DFT results

Calculations on AlTaS<sub>4</sub> (aluminum tantalum sulfide) (No. 10) with r2SCAN+rVV10 shifted to the HSE06 gap yield a calculated onset above band gap of 0.16 eV, an onset of direct absorption at 10 per μm of 1.07 eV, a direct absorption at 589 nm of 9.6 per μm and an efficiency of an ideal solar cell 0.5 μm thick by direct absorption of 16.8 %.
With r2SCAN+U, we obtain for VOF2 (P1) a shear modulus of 45.4 GPa, a Young's modulus of 90.6 GPa, a Poisson ratio of 0.00, a density of 3.50 g/cm³, a hydrostatic bulk modulus of 23.4 GPa and a universal anisotropy index of 2.7. Experiment gives VOF2 (phase not stated) a density of 3.396 g/cm³ (293 K, pycnometry).
Calculations on ordered CaTe<sub>0.75</sub>S<sub>0.25</sub> (No. 13) with r2SCAN+rVV10 yield a shear modulus of 30.3 GPa, a Young's modulus of 74.5 GPa, a Poisson ratio of 0.23, a density of 4.03 g/cm³, a hydrostatic bulk modulus of 45.5 GPa and a universal anisotropy index of 0.47.
Calculations on Tb<sub>3</sub>Pd<sub>7</sub>P<sub>4</sub> (terbium palladium phosphide) (No. 12) with r²SCAN yield a reflectance (450 nm) of 43 %, a reflectance (550 nm) of 42 %, a reflectance (633 nm) of 44 % and a reflectance (650 nm) of 44 %.
With r²SCAN, we obtain for intermetallic La<sub>3</sub>Mg<sub>2</sub> (No. 139) a states at the Fermi level per eV per atom of its element (La 5d) of 1.16 and a states at the Fermi level per eV per atom of its element (La 4f) of 0.12.
Calculations on Ca2PuO4 (Pbam) with r2SCAN shifted to the HSE06 gap yield a refractive index at 589 nm (along a) of 1.93, a refractive index at 589 nm (along b) of 1.98 and a refractive index at 589 nm (along c) of 2.00.
With r²SCAN, we obtain for CuNbS<sub>2</sub> (copper niobium sulfide) (No. 194) an elastic constant (C11) of 163 GPa, an elastic constant (C12) of 42.5 GPa, an elastic constant (C13) of 69.4 GPa, an elastic constant (C33) of 389 GPa and an elastic constant (C44) of 12.9 GPa.
Calculations on Np-237 Moessbauer spectrometry of Na<sub>2</sub>InNpCl<sub>6</sub> (sodium indium neptunium chloride) (No. 146) with r²SCAN yield an isomer shift against NpAl2 (Np) of 30 mm/s.
With r²SCAN, we obtain for Y3MnNi8 (R3m) a log moment slope with log volume of 0.72 and a hydrostatic bulk modulus of 134 GPa.
With r²SCAN, we obtain for intermetallic La<sub>3</sub>Cu<sub>6</sub>Ga<sub>5</sub> (No. 71) a mean Bader charge (La) of 1.41 e, a mean Bader charge (Cu) of -0.39 e and a mean Bader charge (Ga) of -0.37 e.
With r²SCAN, we obtain for CeFe4B4 (P4_2/n) a states at the Fermi level per eV per atom of its element (Ce 5d) of 0.41, a states at the Fermi level per eV per atom of its element (Ce 4f) of 2.25, a states at the Fermi level per eV per atom of its element (Fe 3d) of 1.15 and a states at the Fermi level per eV per atom of its element (B 2p) of 0.097.
With GW (G0W0@r2SCAN), we obtain for YBiO<sub>3</sub> (yttrium bismuth oxide) (No. 62) a calculated band gap of 4.4 eV. Experimentally, YBiO3 (defective fluorite-type cubic, Fm-3m) has a smallest direct gap of 3.6 eV (film, spectroscopic ellipsometry and optical transmission).